Simulation summary

| formula | symmetry | system | experiment | method | remark | ionization potential [eV] |
|---|---|---|---|---|---|---|
| CuSbS2 | Pnma | (100) surface, 15.0 Å film | CuSbS2 (Pnma): ionisation energy 4.98 eV (surface cleaned in vacuo, no thermal treatment, Sb- and S-rich surface, XPS) | PBE+D3(BJ) | - | 5.0 |
| orthorhombic GeSiO4 | C222_1 | (110) surface plane, 15.2 Å film | - | PBE | - | 8.2 |
| GaAlO3 | - | (0001) film, about 9 Å thick, with Bi for the outermost Ga | - | PBE | - | 4.4 |
| Ta2O5 | Cmmm | (110) surface, 11.1 Å film | - | PBEsol | - | 6.5 |
| rhombohedral KBiO3 | R-3c | (11-20) surface plane, 6.0 Å film | - | PBE | - | 5.7 |
| alpha-cristobalite-like CO2 | P41212 | (100) surface, 4.1 Å film | - | HSE06@PBE | - | 9.5 |
| Bi2Te2Se | R3m | sheet, 1 layer | - | r²SCAN | doubtful | 5.5 |
| w-AlN | - | (11-20) surface plane, 4.7 Å film | AlN (P63mc): ionisation energy 9.5 eV (air-exposed epitaxial film, unchanged after sputter and anneal, synchrotron ARUPS) | LDA | - | 5.6 |
| MgO | F-43m | (110) surface, 8.2 Å film | MgO (Fm-3m): ionisation energy 9.1 eV (UPS) | PBE | - | 5.4 |
| anatase-type ZrO2 | I4_1/amd | (110) surface plane, 4.2 Å film | - | PBEsol | - | 5.3 |
| rhombohedral CdCl2 | R-3m | sheet, 1 layer | - | PBEsol+D3(BJ) | - | 7.7 |
| CdTe | - | (110) film, about 9 Å thick, with Se for the outermost Te | - | HSE06@PBE | - | 5.9 |
| tetragonal Pb2SSe | P4mm | (110) surface plane, 18.4 Å film | - | vdW-DF-cx | - | 4.5 |
| GaAs | - | (110) film, about 10 Å thick, with Sb for the outermost As | - | r²SCAN | - | 4.7 |
| monoclinic WMoS2Se2 | Cm | sheet, 1 layer | - | HSE06@PBE | - | 5.7 |
| Na4H3F | P4/mmm | (110) surface, 4.8 Å film | - | LDA | - | 4.5 |
| zircon-type LuVO4 | - | (110) surface plane, 5.0 Å film | - | r²SCAN+rVV10 | - | 7.9 |
| B1 ZnO | - | (001) surface plane, 13.0 Å film | ZnO (P63mc): ionisation energy 7.92 eV | r²SCAN | - | 5.4 |
| Ga8Te3SeS4 | - | sheet | - | HSE06 | doubtful | 6.1 |
| monoclinic WTeSe | Pm | sheet, 1 layer | - | PBE | doubtful | 4.6 |
| GeP | C2/m | sheet, 2 layers | - | HSE06@PBE | - | 5.1 |
| trigonal Ge2Sn | P-3m1 | (11-20) surface plane, 6.3 Å film, hydrogen-capped | - | PBEsol | - | 4.6 |
| rhombohedral ScInN2 | R-3m | (11-20) surface plane, 6.5 Å film | - | PBE | - | 4.3 |
| trigonal Ge2Si | P3m1 | (11-20) surface plane, 5.9 Å film, hydrogen-capped | - | PBEsol | - | 4.6 |
| tetragonal Sc4InN5 | I4/m | (100) surface plane, 3.6 Å film | - | PBE | - | 3.9 |
| trigonal Ge2SiC | P3m1 | (11-20) surface plane, 8.8 Å film | - | r²SCAN | - | 4.7 |
| rhombohedral CdHfO3 | R3c | (11-20) surface plane, 5.5 Å film | - | PBE | - | 5.9 |
| monoclinic Pb6S5Se | C2/m | (010) surface plane, 12.6 Å film | - | PBE | - | 4.3 |
| hexagonal diamond Si | P6_3/mmc | (11-20) surface plane, 3.8 Å film, hydrogen-capped | - | PBE | - | 5.7 |
| α-GeSe | Pnma | sheet, 3 layers | GeSe (orthorhombic layered, Pnma): ionisation energy 5.48 eV (XPS) | r²SCAN+rVV10 | - | 4.9 |
| P | - | substitutional Ge atom (Ge_P) in a sheet, 1 in 32 | - | MS2 | - | 6.0 |
| Hf2ZrSe6 | - | sheet | - | PBEsol | - | 5.5 |